Computed values

Q: What does PET-OMAD-S+D3(BJ) (machine-learned potential) give for As5 In8 P1 Sb2 (space group R3m, no. 160)?
A: The V/N is 28.4 Å^3/atom.

Q: What does PBEsol+DMFT give for MnCdZnO3 (space group P-3m1) (on the lattice of MgCdZnO3)?
A: The largest persistent d-electron local moment in the paramagnet is 4.833 μ_B and the maximum instantaneous local moment of a d shell is 4.850 μ_B.

Task: estimate the r2SCAN+D3(BJ)-ATM result for orthorhombic KNbO3 (-0.8% (010) biaxial strain).
Answer: softest optical mode frequency at q = 0 (negative if unstable) 110.9 cm⁻¹, mean clamped-ion dielectric constant 4.966 and mean long-wavelength refractive index 2.228
Experimentally, unstrained KNbO3 (Amm2) has an electronic permittivity of 4.5 (single crystal, at 1060 nm, square of refractive index at 1.06 um) and a refractive index of 2.2912 (single crystal, at 600 nm).

Task: estimate the HSE06 result for BaSrNi2Si2 (space group P4mm) (on the lattice of BaCaNi2Si2).
Answer: computed band-gap energy 0.00 eV

Q: What does PBEsol give for marcasite-type FeSe2 (space group Pnnm) (at 2 GPa)?
A: The V/N is 15.7 Å^3/atom.
As measured, FeSe2 (Pnnm) at ambient pressure has a volume of 16.52 Å³/atom (198 K, diffraction).

Task: estimate the r2SCAN+D3(BJ) result for Br2 Ga1 I1 (space group C2/m, no. 12).
Answer: softest optical mode frequency at q = 0 (negative if unstable) 25.48 cm⁻¹

Q: What does PBEsol give for Al2 B1 In1 Sb4 (space group Amm2, no. 38)?
A: The V/N is 27.4 Å^3/atom.

Task: estimate the PBEsol result for Al1 Fe2 Mo1 N1 (space group P4/mmm, no. 123).
Answer: speed of sound (shear waves, polycrystal) 4.093 km s⁻¹ and elastic Debye temperature θD 600.6 K

Task: estimate the rVV10 result for Hf3PtSe8 (space group P-3m1) (remark: without LO-TO splitting).
Answer: highest optical phonon frequency at Γ 218 cm⁻¹

Task: estimate the rVV10 result for C1 Se2 Ta1 V1 (space group P3m1, no. 156) (+0.75% (11-20) biaxial strain).
Answer: near-Fermi-level density of states (DOS, window half-width ≈ 0.2 eV) 0.250 states/eV per atom, strain-induced change in total energy 0.942 meV/atom and mean in-plane normal stress in the tension-positive convention 1.185 GPa

Task: estimate the QSGW result for rutile GeO2 (-2% [001] uniaxial strain).
Answer: computed direct gap Eg,dir 5.551 eV
When unstrained GeO2 (rutile, P42/mnm) is measured, the band gap is 4.68 eV.

Q: What does SevenNet-0 (machine-learned potential) give for Ba3 O9 Sc4 (space group R-3m, no. 166)?
A: The formation energy per atom is -3.27 eV atom⁻¹.